Calculated properties

| Compound | Symmetry | System | experiment | Functional | Remark | Volume [Å³ per atom] |
|---|---|---|---|---|---|---|
| AlAsGa2N2 | Imm2 | - | - | SevenNet-0 (machine-learned potential) | - | 14.8 |
| Mo2SeTe3 | Pm | - | - | DFT-LDA | - | 23.3 |
| Bi2O7Si2 | C2/m | under 3 GPa | - | GGA-PBEsol | - | 13.5 |
| AlGa3N2Sb2 | P3m1 | - | - | DFT-LDA | - | 17.3 |
| CdI6Sr2 | P-31m | under 1.5 GPa | - | DFT-LDA | - | 36.6 |
| Al4CuRu | P4/mcc | - | - | HSE06 hybrid DFT | doubtful | 16.6 |
| Ba2LaHfO6 | C2/m | - | - | GGA-PBEsol | - | 16.3 |
| AlBaF6 | Fm-3m | - | - | HSE06 hybrid DFT | - | 21.2 |
| layered lithium niobite | - | (10-10) plane strained biaxially by +1% | unstrained LiNbO2 (P63/mmc): volume 9.66 Å³/atom (diffraction) | r2SCAN meta-GGA | - | 9.7 |
| HfScCo | Ima2 | - | - | GGA-PBEsol | - | 17.5 |
| CrFe6Mo2Si3 | Immm | - | - | GGA-PBEsol | - | 11.3 |
| Li3Rh6SiGe2 | Immm | - | - | DFT-LDA | - | 12.0 |
| CoTi2 | I4/mmm | under 8 GPa | CoTi2 (Fd-3m) at ambient pressure: volume 12.70 Å³/atom (diffraction) | GGA-PBEsol | - | 13.1 |
| Mg2NSc6 | Fm-3m | - | - | mBEEF | - | 21.2 |
| Al3LaMg4 | P4/mmm | - | - | r²SCAN+SOC | - | 24.1 |
| CdCs2S2 | Ibam | - | - | r2SCAN meta-GGA | - | 35.3 |
| Ag2SiS3 | Cc | -2% uniaxial strain along [010] | - | GGA-PBEsol | - | 20.4 |
| AuZn5 | P-62m | -1% biaxial strain in the (0001) plane | - | MACE-MPA-0 (machine-learned potential) | - | 15.1 |
| Cu2Pd3V | P4/mmm | - | - | PET-MAD-S 1.6 (machine-learned potential) | - | 13.5 |
| Cr5Ti | C2/m | - | - | r2SCAN meta-GGA | - | 12.0 |
| Sn2Ti | I4/mcm | - | - | r²SCAN+D3(BJ)-ATM | - | 22.4 |
| xenotime-type gadolinium orthoarsenate | - | - | - | SevenNet-l3i5 (machine-learned potential) | - | 14.0 |
| CsNaIn2Si2 | P4mm | - | - | r²SCAN+SOC | - | 30.9 |
| Cd2S4Sn | I-42m | - | - | GGA-PBEsol | - | 25.8 |
| In4P2NSb | P3m1 | - | - | r2SCAN meta-GGA | - | 25.1 |
| CdSnZn | P6_3mc | - | - | AM05 | - | 22.1 |
| Ga2GeZr | P4/mmm | - | - | MS-B86bl | - | 17.5 |
| D019 Fe3Ga | - | - | Fe3Ga (Pm-3m): volume 12.45 Å³/atom (diffraction) | MS-B86bl | - | 12.0 |
| Al3As4Ga5Sb4 | Amm2 | - | - | PET-OMAD-S (machine-learned potential) | - | 25.7 |
| delafossite ScCuO2 | R-3m | - | volume 12.75 Å³/atom (diffraction) | PET-MAD-S 1.6 (machine-learned potential) | - | 12.7 |
| rocksaline MgMoN2 | - | - | volume 9.68 Å³/atom (298 K, diffraction) | r2SCAN meta-GGA | - | 9.6 |
| F6NiPRb | P3 | - | - | r²SCAN+rVV10 | - | 15.8 |